Computed values

Formula & Space group & System & Functional & Volume per atom [A^3/atom] & experiment \\
\hline
NaCl-type CdS & - & - & DFT (PBEsol) & 19.7 & CdS (F-43m): volume 24.81 Å³/atom (diffraction) \\
diamond-cubic Ge & Fd-3m & - & GFN1-xTB (tight binding) & 24.4 & volume 22.64 Å³/atom (298 K, diffraction) \\
rock-salt CaO & Fm-3m & uniaxial strain ε = +3% along [001] & rigid-ion Morse (force field) & 13.9 & unstrained CaO (Fm-3m): volume 13.97 Å³/atom (293 K, diffraction) \\
L12 ZrIr3 & Pm-3m & +1.5% biaxial strain in the (001) plane & revPBE & 16.1 & unstrained ZrIr3 (Pm-3m): volume 15.33 Å³/atom (diffraction) \\
wurtzite InN & P63mc & -0.5% uniaxial strain along [0001] & PBE+D4 & 15.6 & unstrained InN (P63mc): volume 15.39 Å³/atom (diffraction) \\
CLi & Immm & pressurized to 2 GPa & PBE+D3 & 11.1 & CLi (Immm) at ambient pressure: volume 11.99 Å³/atom (diffraction) \\
B2 CoAl & Pm-3m & - & DFT (PBEsol) & 11.2 & - \\
2H-AgAlO2 & - & - & PET-OMat-S (machine-learned potential) & 11.4 & volume 11.09 Å³/atom (diffraction) \\
ZnCu2Ge & Fm-3m & - & DFT-LDA & 12.8 & - \\
CHfMo & P3m1 & - & revPBE & 14.4 & - \\
layered LiCoO2 & R-3m & - & WC & 8.0 & volume 8.04 Å³/atom (298 K, diffraction) \\
ordered Mg0.5Zn0.5O & P-4m2 & -1.6% (100) biaxial strain & PET-OMat-S+D3(BJ) (machine-learned potential) & 11.8 & - \\